{"compound": "tribasic sodium phosphate", "space_group": "I-42m, tetragonal", "method": "DFT-HSE06", "calculated band-gap energy [eV]": 5.64}
{"compound": "CoMn2Ge", "space_group": "F-43m, cubic", "system": "biaxial ε∥ = -3%, (001) plane", "method": "HISS", "remark": "doubtful: the run may have ended in a false, metastable or unconverged electronic or spin state", "total magnetic moment per atom [μB/atom]": 2.53, "experimental value": "unstrained CoMn2Ge (F-43m): saturation moment per atom = 0.7475 μB (polycrystal, 5 K, SQUID)"}
{"compound": "ordered BeBr1.5Cl0.5", "space_group": "P1, triclinic", "method": "r²SCAN+D3(BJ)", "calculated band-gap energy [eV]": 6.14}
{"compound": "Zn4Cd2MgO7", "space_group": "Cm, monoclinic", "system": "biaxial ε∥ = +1%, (001) plane", "method": "DFT-HSE06", "atomic volume [Å3/atom]": 10.8}
{"compound": "Mg6SSe5", "space_group": "C2/m", "method": "DFT-r2SCAN", "formation enthalpy [eV per atom]": -1.49}
{"compound": "Pb2SnO4", "space_group": "P1, triclinic", "method": "rVV10", "max. Γ phonon freq. (computed cell) [1/cm]": 615.1, "enthalpy of mixing ΔH_mix from the P21/c end members Sn3O4 and Pb3O4 [meV/atom]": -47.04}
{"compound": "GaZnCaSr", "space_group": "F-43m, cubic", "method": "DFT-PBEsol", "remark": "without LO-TO splitting", "highest optical phonon frequency at Γ [1/cm]": 162}
{"compound": "Ruddlesden-Popper Pb3Ba4O10", "method": "SOGGA", "formation enthalpy [eV per atom]": -1.89}
{"compound": "GaNb", "space_group": "Cmcm, orthorhombic", "system": "biaxial ε∥ = -0.5%, (010) plane", "method": "DFT-r2SCAN", "distance from Nb to its farthest first-shell neighbor [Å]": 3.171, "(010) out-of-plane strain [%]": 0.340}
{"compound": "Bi6Ag3PtNi2", "space_group": "R-3, rhombohedral", "system": "biaxial ε∥ = -0.5%, (0001) plane", "method": "DFT-HSE06", "D(E) averaged from about 0.4 eV below to about 0.4 eV above EF [states/eV per atom]": 0.302, "energy relative to the unstrained structure [meV/atom]": 0.355, "mean in-plane stress σ∥ (positive = tensile) [GPa]": -0.579}
{"compound": "ordered chalcopyrite zinc tin phosphide", "system": "+1.6% strain along the [001] axis, no transverse cell relaxation", "method": "DFT-PBEsol", "energy relative to the unstrained structure [meV/atom]": 1.956, "uniaxial stress (tension positive) [GPa]": 1.742}
{"compound": "PtNa2S2", "space_group": "Immm, orthorhombic", "method": "DFT-r2SCAN", "remark": "doubtful", "CBM effective mass [m₀]": 0.42}
{"compound": "Zn6ZrSc2", "space_group": "P6/mmm, hexagonal", "method": "DFT-r2SCAN", "density [g/cc]": 6.208, "mean NN distance [Å]": 2.643, "length of lattice vector a [Å]": 7.470, "c-axis length [Å]": 3.174, "Zr-site bond length averaged over the 14 nearest neighbours [Å]": 2.985}
{"compound": "HgCdZnAsI3", "space_group": "Pm, monoclinic", "method": "DFT (LDA)", "formation enthalpy [eV per atom]": -0.54}
{"compound": "Ca2C3", "space_group": "C2/m", "method": "DFT-PBEsol", "remark": "without LO-TO splitting", "highest optical phonon frequency at Γ [1/cm]": 1669}
{"compound": "Al3NPAs", "space_group": "P3m1", "system": "+1% biaxial strain in the (11-20) plane", "method": "DFT-r2SCAN", "energy relative to the unstrained structure [meV/atom]": 1.852, "mean in-plane stress σ∥ (positive = tensile) [GPa]": 1.717}
{"compound": "Cu3Ag", "space_group": "Pmmm, orthorhombic", "method": "DFT-PBEsol", "ρ(300 K) [μΩ·cm]": 2.2}
{"compound": "NbIrCo", "space_group": "P63/mmc", "system": "at 12 GPa", "method": "r²SCAN+SOC", "atomic volume [Å3/atom]": 13.3}
{"compound": "stannite HgCu2SiTe4", "space_group": "I-42m, tetragonal", "method": "DFT-r2SCAN", "atomic volume [Å3/atom]": 28.0}
{"compound": "Cu3AgPd2", "space_group": "P4/mmm, tetragonal", "method": "DFT-PBEsol", "incompressibility [GPa]": 167}
{"compound": "CdBeO2", "space_group": "I-42d, tetragonal", "system": "at a pressure of 3 GPa", "method": "DFT-r2SCAN", "length of lattice vector a [Å]": 4.659, "c-axis length [Å]": 7.544, "density [g/cc]": 6.223, "mean NN distance [Å]": 1.793, "shortest Be–X distance (X in the first shell) [Å]": 1.651, "distance from Be to its farthest first-shell neighbor [Å]": 1.651}
{"compound": "Pd3Sc2Mg", "space_group": "P4/mmm, tetragonal", "system": "at a pressure of 5 GPa", "method": "DFT-r2SCAN", "atomic volume [Å3/atom]": 16.5}
{"compound": "Hg4Se3Te", "space_group": "R3m", "method": "DFT-r2SCAN", "remark": "without LO-TO splitting", "highest optical phonon frequency at Γ [1/cm]": 171}
{"compound": "In2Ga2PAs3", "space_group": "P3m1", "system": "at 4 GPa", "method": "DFT-HSE06", "length of lattice vector a [Å]": 4.039, "c-axis length [Å]": 13.41, "density [g/cc]": 5.478, "mean NN distance [Å]": 2.452, "shortest As–X distance (X in the first shell) [Å]": 2.416, "distance from As to its farthest first-shell neighbor [Å]": 2.593}